YMn2Ga2C (space group P4/mmm), uniaxial [100] strain of -1% | MACE-MPA-0 (machine-learned potential) (remark: without LO-TO splitting) | maximum zone-center phonon frequency (no LO-TO splitting) 501 cm-1
CsPH2 (space group Imm2) | hybrid DFT (HSE06) (remark: without LO-TO splitting) | maximum zone-center phonon frequency (no LO-TO splitting) 2345 cm-1
ScNi (space group Pm-3m) | hybrid DFT (HSE06) (remark: without LO-TO splitting) | maximum zone-center phonon frequency (no LO-TO splitting) 192 cm-1
Cu2CdPbS2Se2 (space group Fmm2) | DFT (r2SCAN) (remark: without LO-TO splitting) | maximum zone-center phonon frequency (no LO-TO splitting) 273 cm-1
magnesium telluride (space group R-3m), uniaxial [11-20] strain of -1% | vdW-DF (remark: without LO-TO splitting) | maximum zone-center phonon frequency (no LO-TO splitting) 245 cm-1
2H-tungsten diselenide (space group P63/mmc), at 0.5 gigapascals | r2SCAN+D3(BJ) (remark: without LO-TO splitting) | maximum zone-center phonon frequency (no LO-TO splitting) 312 cm-1 [measured: WSe2 (P63/mmc) at ambient pressure: highest zone-centre phonon = 310 cm⁻¹ (resonant Raman scattering)]
MgTaCo2 (space group P4/mmm) | DFT (r2SCAN) (remark: without LO-TO splitting) | maximum zone-center phonon frequency (no LO-TO splitting) 298 cm-1
GaAlN2 (space group P4/mmm), at 3 GPa | WC (remark: without LO-TO splitting) | maximum zone-center phonon frequency (no LO-TO splitting) 670 cm-1
tetragonal molybdenum digermanide, under +3% shear between [001] and [100] | HSE12 (remark: without LO-TO splitting) | maximum zone-center phonon frequency (no LO-TO splitting) 285 cm-1
KCO3 (space group R-3c) | SevenNet-0 (machine-learned potential) (remark: without LO-TO splitting) | maximum zone-center phonon frequency (no LO-TO splitting) 1364 cm-1
SrAg2Se2 (space group P-3m1) | N12 (remark: without LO-TO splitting) | maximum zone-center phonon frequency (no LO-TO splitting) 163 cm-1
SnCdS2 (space group P3m1) | DFT (r2SCAN) (remark: without LO-TO splitting) | maximum zone-center phonon frequency (no LO-TO splitting) 293 cm-1
Mg3Zn2O5 (space group R-3m), at 6 GPa | DFT (PBEsol) (remark: without LO-TO splitting) | maximum zone-center phonon frequency (no LO-TO splitting) 671 cm-1
MgCd4Se5 (space group I-4) | PET-OMAD-S (machine-learned potential) (remark: without LO-TO splitting) | maximum zone-center phonon frequency (no LO-TO splitting) 270 cm-1
Fe7Ga (space group I4/mmm), ε_biax = +3% in the (110) plane | MACE-MPA-0 (machine-learned potential) (remark: without LO-TO splitting) | maximum zone-center phonon frequency (no LO-TO splitting) 247 cm-1
CaVPt2Sn (space group I-4m2) | DFT (PBEsol) (remark: without LO-TO splitting) | maximum zone-center phonon frequency (no LO-TO splitting) 230 cm-1